compound & symmetry & case & theory & remark & result & lab value \\
\hline
rhombohedral AgF$_2$H & R$\bar{3}$m & - & PET-MAD-S 1.6 (machine-learned potential) & without LO-TO splitting & highest optical phonon frequency at Γ 1439 cm⁻¹ & - \\
orthorhombic Ti$_5$ZrS$_8$ & Cmmm & uniaxial strain ε = -1.5% along [001] & MACE-MPA-0 (machine-learned potential) & - & ΔE vs. the undeformed cell 1.199 meV atom⁻¹; uniaxial normal stress (compression negative) -1.516 GPa & - \\
CrGaF6 & R-3 & - & PBEsol & - & Voigt–Reuss–Hill shear modulus 43.71 GPa; polycrystalline Young's modulus (Hill) 95.72 GPa; C$_{11}$ 83.74 GPa; C$_{12}$ -16.30 GPa; C$_{13}$ 36.32 GPa; C$_{33}$ 125.9 GPa & - \\
hexagonal BaKAs & P$\bar{6}$2m & using the KBaSb cell parameters & MN12-SX & - & computed smallest valence-to-conduction band gap at the same k-point 0.847 eV; direction-averaged hole mass m$_h$ (harmonic mean) 0.492 m_0 & - \\
Sn3Si4Ge7 & R3m & R3m order with 43% unlike pairs & r2SCAN & - & mass density 4.760 g cm⁻³; average nearest-neighbor distance 2.448 Å; lattice parameter a 4.093 Å; lattice parameter c 70.46 Å & - \\
rhombohedral SiCl$_3$ & R$\bar{3}$ & - & vdW-DF2 & - & average volume per atom 28.6 Å3/atom & - \\
trigonal FeNaO$_6$I & P312 & P = 5 GPa & M08-SO & - & largest atomic spin magnetic moment 2.286 Bohr magnetons; median photon energy hν for optical transitions 12.24 eV & - \\
In2BiS & R-3m & - & HSEsol & - & near-Fermi-level density of states (DOS, window half-width ≈ 0.2 eV) 0.346 states/eV per atom & - \\
rhombohedral CuSiF$_6$ & R$\bar{3}$ & - & r2SCAN & - & lattice parameter a 4.814 Å; lattice parameter c 12.90 Å; mass density 3.957 g cm⁻³; average nearest-neighbor distance 1.736 Å & - \\
tetragonal Cu$_3$AgRh$_2$ & P4/mmm & - & PET-OMat-S (machine-learned potential) & - & lowest optical phonon frequency at Γ (imaginary shown as negative) 79.04 cm⁻¹ & - \\
rhombohedral V$_3$TaO$_8$ & R$\bar{3}$ & - & vdW-DF-C09 & - & average volume per atom 9.4 Å3/atom & - \\
trigonal Zn$_4$Mg$_4$S$_7$Se & P3m1 & biaxial ε$_∥$ = +3%, (10$\bar{1}$0) plane & mBJ & - & computed smallest valence-to-conduction band gap at the same k-point 3.143 eV & - \\
tetragonal NiCoCaSi$_2$ & I$\bar{4}$m2 & using the CaCoNiGe$_2$ cell parameters & PBEsol+DMFT & - & highest long-lived on-site d-electron moment in the paramagnetic (PM) phase 0.312 Bohr magnetons; max. instantaneous d moment 1.398 Bohr magnetons; m*/m$_{band}$ 1.379 & - \\
α-Bi$_2$O$_3$ & P2$_1$/c & uniaxial strain ε = +2% along [100] & r2SCAN & - & lattice parameter a 5.998 Å; unit-cell parameter b 8.077 Å; lattice parameter c 7.499 Å; mass density 9.284 g cm⁻³; average nearest-neighbor distance 2.161 Å; minimum distance from Bi to its nearest neighbors 2.134 Å & Bi2O3 (alpha, monoclinic, P21/c): a = 5.849, b = 8.164, c = 7.504 Å (300 K, synchrotron powder XRD, on the paper's own axes); unstrained Bi2O3 (α (bismite), P21/c): density 9.371 g/cm³ (X-ray) \\
Cu3AuTe2 & I4132 & - & r2SCAN & - & mass density 9.167 g cm⁻³; average nearest-neighbor distance 2.667 Å; lattice parameter a 9.766 Å; average of the 10 shortest interatomic distances from the Cu site 2.885 Å & - \\
TiPt2CoGe2 & P-6m2 & - & BLYP & - & near-Fermi-level density of states (DOS, window half-width ≈ 0.2 eV) 0.933 states/eV per atom; electron spin polarization in an energy window around E$_F$ -10.31 %; largest atomic spin magnetic moment 0.462 Bohr magnetons & - \\
anti-ThCr2Si2-type BiGd$_2$O$_2$ & - & biaxial ε$_∥$ = +2%, (001) plane & PBEsol & - & average volume per atom 20.7 Å3/atom & - \\
orthorhombic InCa$_2$ & Cmcm & - & r2SCAN & - & computed bandgap energy 0.00 eV & - \\
rhombohedral ZnCo$_4$Si$_3$ & R3 & biaxial ε$_∥$ = -1.6%, (0001) plane & PBEsol+DMFT & - & highest long-lived on-site d-electron moment in the paramagnetic (PM) phase 0.234 Bohr magnetons; max. instantaneous d moment 1.333 Bohr magnetons; m*/m$_{band}$ 1.420 & - \\
CoPt7 & Fm-3m & - & MEAM (force field) & - & Voigt–Reuss–Hill shear modulus 69.89 GPa; polycrystalline Young's modulus (Hill) 192.9 GPa; C$_{11}$ 333.6 GPa; C$_{12}$ 236.5 GPa; C$_{44}$ 89.23 GPa; ν$_{VRH}$ 0.380 & - \\
Fe2NiAl3 & P4/mmm & - & PBEsol & - & net magnetization 0.14 μ_B/atom & - \\
tetragonal ZrSrBaS$_4$ & I4mm & - & r2SCAN & - & enthalpy of formation -2.17 eV/atom & - \\
rhombohedral Tl$_2$PbCaSe$_2$Br$_2$ & R3m & - & r2SCAN+rVV10 & - & computed bandgap energy 1.37 eV & - \\
WPt3 & Pm-3n & - & r2SCAN & - & near-Fermi-level density of states (DOS, window half-width ≈ 0.2 eV) 0.310 states/eV per atom & - \\